Computed values

[PBEsol] LuScO3 (R3m), +3% uniaxial strain along [0001]: strain energy E_s = 5.684 meV per atom, uniaxial stress (+ tensile, − compressive) = 5.021 GPa
[PBEsol] WC-type chromium monocarbide: D(E) averaged from about 0.2 eV below to about 0.2 eV above E_F = 0.314 states/eV per atom, average Fermi velocity = 3.813 10⁵ m/s
[HSE06@PBE] HfAl2SrO6 (R32, #155): theoretical direct gap E_g,dir = 5.635 eV
[PBEsol] InNiCoZr2 (Cmmm, #65), +0.75% biaxial strain in the (001) plane: distance from zirconium to the furthest atom in its first coordination sphere = 2.711 Å, relative change in the (001) interplanar spacing = -0.797 %
[PBEsol] MoIrO5 (Pmma, #51): D(E) averaged from about 0.4 eV below to about 0.4 eV above E_F = 0.362 states/eV per atom
[mBJ] PbCu2O2 (C2/c, #15): theoretical energy gap = 0.59 eV; vs measured: band gap = 1.7 eV (powder, optical measurement)
[PBE+U] CsCrSn3O8 (Cm): volume = 14.1 Å³ per atom
[PBEsol] Pb5S3Te2 (R-3m, #166), -0.8% biaxial strain in the (0001) plane: relative change in the (0001) interplanar spacing = 0.884 %